First-principles data

Crystal, Space group, System, Method, Remark, Result, expt.
V2N, I41/amd, -, DFT (LDA), -, ρ_calc 6.295 g/cm³; average distance from each atom to its closest neighbor 1.915 Å; cell parameter a 3.938 Å; unit-cell edge length c 7.885 Å; average distance from the V site to its 3 nearest neighbors 1.952 Å, "V2N (hexagonal, P-31m): density 5.99 g/cm³ (theoretical density)"
W6AlSiC4, P-6m2, on the lattice of Ti6AlSiC4, DFT (LDA), -, density of states N(E) averaged over approximately E_F ± 0.4 eV 0.621 states/eV per atom, -
orthorhombic WMoN2, No. 25, -, DFT-PBEsol, -, average volume per atom 10.0 Å^3/atom, -
Sb2Te3, Pnma, +1% biaxial strain in the (100) plane, PBE+D3(BJ), doubtful, electron effective mass m* 0.10 m₀, -
orthorhombic Ti2SnSiO8, No. 47, pressure: 16 GPa, GLLB-SC, -, hole effective mass (harmonic mean over directions) 2.379 m₀, -
orthorhombic Ca4NiMoO8, No. 65, -, PBE+U, -, net magnetization 0.00 μB/atom, -
monoclinic AuAgIn3, No. 5, -, DFT-r2SCAN, -, average volume per atom 22.9 Å^3/atom, -
tetragonal SmMn2Si2, No. 139, ε_biax = -3% in the (001) plane, DFT-PBEsol, -, cell parameter a 3.762 Å; unit-cell edge length c 10.70 Å; ρ_calc 6.943 g/cm³; average distance from each atom to its closest neighbor 2.455 Å; minimum first-shell coordination distance d_min of Mn 2.329 Å; first-shell Mn bond distance (max.) 2.329 Å, "unstrained SmMn2Si2 (tetragonal ThCr2Si2-type, I4/mmm): a = 3.973, c = 10.503 Å (300 K, powder XRD)"